Simulation summary

Experiment gives unstrained NiYSb (F-43m) a thermal conductivity of 2.3 W/(m K) (300 K, lattice part). According to DFT-PBEsol, cubic NiYSb in No. 216 (-1.5% uniaxial strain along [001]) has a softest optical mode frequency at q = 0 (negative if unstable) of 173.6 cm-1, a lattice thermal conductivity at 300 K, averaged over x, y and z of 9.930 W m-1 K-1, a lattice thermal conductivity perpendicular to the c axis at 300 K of 9.515 W m-1 K-1, a κL along the c axis at 300 K of 10.76 W m-1 K-1 and a Tr(κL)/3 at 300 K with zero isotopic mass variance of 10.19 W m-1 K-1.